First-principles data

zinc gallium aluminum oxide (ZnGaAlO4) in Imma (pH: 7) was studied in a Pourbaix diagram (r²SCAN, with tabulated energies of ions and oxides), where its Pourbaix decomposition energy at pH 7 and 1.23 V equals 0.01 eV/atom, its atomic fraction lost to dissolution or gas evolution at pH 7 and 1.23 V (excluding O and H) equals 0.00 % and its Pilling–Bedworth ratio for the O-containing solids formed at pH 7 and 1.23 V equals 1.0. Within a Pourbaix diagram (r²SCAN+rVV10, with tabulated energies of ions and oxides), BiScS3 in Pnma (pH: 7) is found to have a Pourbaix decomposition energy at pH 7 and 1.23 V of 5.04 eV/atom, an atomic fraction lost to dissolution or gas evolution at pH 7 and 1.23 V (excluding O and H) of 50 % and a Pilling–Bedworth ratio for the O-containing solids formed at pH 7 and 1.23 V of 0.8. barium gallium oxide (Ba5Ga6O14) in Cmc2_1 (pH: 7) was studied in a Pourbaix diagram (r²SCAN, with tabulated energies of ions and oxides), where its Pourbaix decomposition energy at pH 7 and 1.23 V equals 0.34 eV/atom, its atomic fraction lost to dissolution or gas evolution at pH 7 and 1.23 V (excluding O and H) equals 46 % and its Pilling–Bedworth ratio for the O-containing solids formed at pH 7 and 1.23 V equals 0.4. Within a Pourbaix diagram (r²SCAN, with tabulated energies of ions and oxides), mercury cadmium oxide (HgCd5O6) in C2/m (pH: 7) is found to have a Pourbaix decomposition energy at pH 7 and 1.23 V of 0.22 eV/atom, an atomic fraction lost to dissolution or gas evolution at pH 7 and 1.23 V (excluding O and H) of 100 % and a Pilling–Bedworth ratio for the O-containing solids formed at pH 7 and 1.23 V of 0.0. Within a Pourbaix diagram (r²SCAN, with tabulated energies of ions and oxides), Hg7Zn24SnS32 in Cm (pH: 7) is found to have a Pourbaix decomposition energy at pH 7 and 1.23 V of 3.85 eV/atom, an atomic fraction lost to dissolution or gas evolution at pH 7 and 1.23 V (excluding O and H) of 98 % and a Pilling–Bedworth ratio for the O-containing solids formed at pH 7 and 1.23 V of 0.0. Ca2BiO2(AsO4) in Cmc2_1 (pH: 7) was studied in a Pourbaix diagram (r²SCAN, with tabulated energies of ions and oxides), where its Pourbaix decomposition energy at pH 7 and 1.23 V equals 0.13 eV/atom, its atomic fraction lost to dissolution or gas evolution at pH 7 and 1.23 V (excluding O and H) equals 50 % and its Pilling–Bedworth ratio for the O-containing solids formed at pH 7 and 1.23 V equals 0.5. ZnGaAsS in R3m (pH: 7) was studied in a Pourbaix diagram (r²SCAN, with tabulated energies of ions and oxides), where its Pourbaix decomposition energy at pH 7 and 1.23 V equals 4.38 eV/atom, its atomic fraction lost to dissolution or gas evolution at pH 7 and 1.23 V (excluding O and H) equals 42 % and its Pilling–Bedworth ratio for the O-containing solids formed at pH 7 and 1.23 V equals 1.0. Within a Pourbaix diagram (r²SCAN, with tabulated energies of ions and oxides), corundum-type gallium(III) oxide (pH: 7) is found to have a Pourbaix decomposition energy at pH 7 and 1.23 V of 0.00 eV/atom, an atomic fraction lost to dissolution or gas evolution at pH 7 and 1.23 V (excluding O and H) of 0.00 % and a Pilling–Bedworth ratio for the O-containing solids formed at pH 7 and 1.23 V of 0.0. Ba2InSbO6 in Fm-3m (pH: 7) was studied in a Pourbaix diagram (r²SCAN, with tabulated energies of ions and oxides), where its Pourbaix decomposition energy at pH 7 and 1.23 V equals 0.21 eV/atom, its atomic fraction lost to dissolution or gas evolution at pH 7 and 1.23 V (excluding O and H) equals 50 % and its Pilling–Bedworth ratio for the O-containing solids formed at pH 7 and 1.23 V equals 0.5. Y4Bi8Ta3NbO28 in P2/m (pH: 7) was studied in a Pourbaix diagram (r²SCAN, with tabulated energies of ions and oxides), where its Pourbaix decomposition energy at pH 7 and 1.23 V equals 0.07 eV/atom, its atomic fraction lost to dissolution or gas evolution at pH 7 and 1.23 V (excluding O and H) equals 19 % and its Pilling–Bedworth ratio for the O-containing solids formed at pH 7 and 1.23 V equals 0.9. Bi10Mo3O24 in C2 (pH: 7) was studied in a Pourbaix diagram (r²SCAN, with tabulated energies of ions and oxides), where its Pourbaix decomposition energy at pH 7 and 1.23 V equals 0.00 eV/atom, its atomic fraction lost to dissolution or gas evolution at pH 7 and 1.23 V (excluding O and H) equals 0.00 % and its Pilling–Bedworth ratio for the O-containing solids formed at pH 7 and 1.23 V equals 0.0. sodium bismuth oxide (Na3BiO4) in P2/c (pH: 7) was studied in a Pourbaix diagram (r²SCAN+rVV10, with tabulated energies of ions and oxides), where its Pourbaix decomposition energy at pH 7 and 1.23 V equals 0.38 eV/atom, its atomic fraction lost to dissolution or gas evolution at pH 7 and 1.23 V (excluding O and H) equals 75 % and its Pilling–Bedworth ratio for the O-containing solids formed at pH 7 and 1.23 V equals 0.4.